[RPA@r2SCAN] B6AsP3Sb2 [P1]: formation energy referenced to the Imm2 phases of B3As2Sb and B3P2Sb = 3.381 meV/atom
[AM05] double perovskite Ba2ScSbO6, biaxially strained by +1.5% in the (001) plane: calculated lowest direct band-gap energy E_dir = 3.383 eV [experiment: unstrained Ba2ScSbO6 (Fm-3m): band gap 4.2 eV (powder, diffuse reflectance)]
[DFT (r2SCAN)] trigonal ordered Si0.5Ge0.5 [P3m1, trigonal], at 6 GPa: V/N = 20 Å³/atom
[DFT-PBEsol] tetragonal MoRh3Zn2 [P4/mmm, tetragonal]: density of electronic states g(E) within roughly 0.2 eV on either side of the Fermi level = 0.611 states/eV per atom, Hill-averaged shear modulus G_H = 100.3 GPa, E_VRH = 262.1 GPa, elastic modulus C11 = 380.6 GPa, elastic modulus C12 = 126.2 GPa, elastic modulus C13 = 194.3 GPa
[DFT-PBEsol] monoclinic Na3Tl2Br5 [C2/m, monoclinic]: formation energy from the elements = -1.3 eV/atom
[DFT (r2SCAN)] Hf2NiSn3 [R-3m]: V/N = 20 Å³/atom
[DFT (r2SCAN)] triclinic ZnIn3AsSe4 [P1, triclinic]: unit-cell edge length a = 5.864 Å, cell length b = 7.154 Å, lattice parameter c = 7.195 Å, mass density = 5.280 g/cm^3, average distance from each atom to its closest neighbor = 2.533 Å
[CAM-B3LYP] triclinic SnZrI4Cl2 [P-1, triclinic]: polycrystalline transverse sound velocity = 1.370 km/s, Debye temperature from elastic constants = 131.3 K
[DFT-PBEsol] zircon-type LuVO4 [I41/amd, tetragonal]: formation energy from the elements = -3.0 eV/atom
[r2SCAN+SOC] orthorhombic Ca4PdPtAu2P4 [Imm2, orthorhombic]: formation energy referenced to the P-6m2 phases of Ca2PdAuP2 and Ca2PtAuP2 = -1.675 meV/atom
[DFT-PBEsol] LaScSb [P4/nmm]: V/N = 28 Å³/atom
[PET-OMat-S (machine-learned potential)] trigonal In4Ga2N5As [P3m1, trigonal]: bulk modulus B = 102 GPa